DFT results

## Sc4YLa3O12 (Im-3m, No. 229)
PET-OMat-S (machine-learned potential) results
remark: without LO-TO splitting
highest zone-center phonon frequency: 790 cm-1

## Cu5CdO6 (P3m1, No. 156)
MACE-MPA-0 (machine-learned potential) results
volume: 12.4 Å³/atom

## SnCuO2 (P4mm, No. 99)
LDA results
volume: 13.7 Å³/atom

## Mo5Ni (Cmmm), at 7.5 GPa
PBEsol results
density of states within about 0.2 eV of the Fermi level: 0.987 states/eV per atom

## Co3IrGeSi3 (R3, No. 146), uniaxially strained by +3% along [11-20], zero transverse strain
PBEsol results
mean distance to the nearest neighbour: 2.348 Å
shortest distance from Co to its first shell of neighbours: 2.322 Å
longest distance from Co to its first shell of neighbours: 2.881 Å

## CTe3Se (Cm)
LDA results
remark: doubtful: it includes the strain energy of another functional's geometry
formation energy: 0.71 eV/atom

## SnO2 (tin dioxide) (P4_2/nmc, No. 137)
mBJ results
mean electron effective mass: 0.23 m_e
experiment: SnO2 (P42/mnm): electron mass 0.3 m_e (density-of-states)

## Rh2Co (Fm-3m, No. 225)
SevenNet-0 (machine-learned potential) results
bulk modulus: 151 GPa

## Zr2AlC MAX phase (P63/mmc)
PBEsol results
volume: 17.0 Å³/atom

## half-Heusler CuMgSb, (001) in-plane biaxial strain of +0.75%
AM05 results
lowest optical phonon at the zone centre (negative if imaginary): 165.9 cm⁻¹

## 2H-tungsten diselenide (P6_3/mmc, No. 194), -1.6% uniaxial strain parallel to [1-100]
vdW-DF-cx results
remark: without LO-TO splitting
highest zone-center phonon frequency: 302 cm-1
experiment: unstrained WSe2 (P63/mmc): highest zone-centre phonon 310 cm⁻¹ (resonant Raman scattering)

## SnGeSi4N8 (Pm, No. 6), +1.2% uniaxial strain parallel to [100]
PET-OMAD-S (machine-learned potential) results
energy relative to the unstrained cell: 0.910 meV/atom
uniaxial stress, positive in tension: 2.132 GPa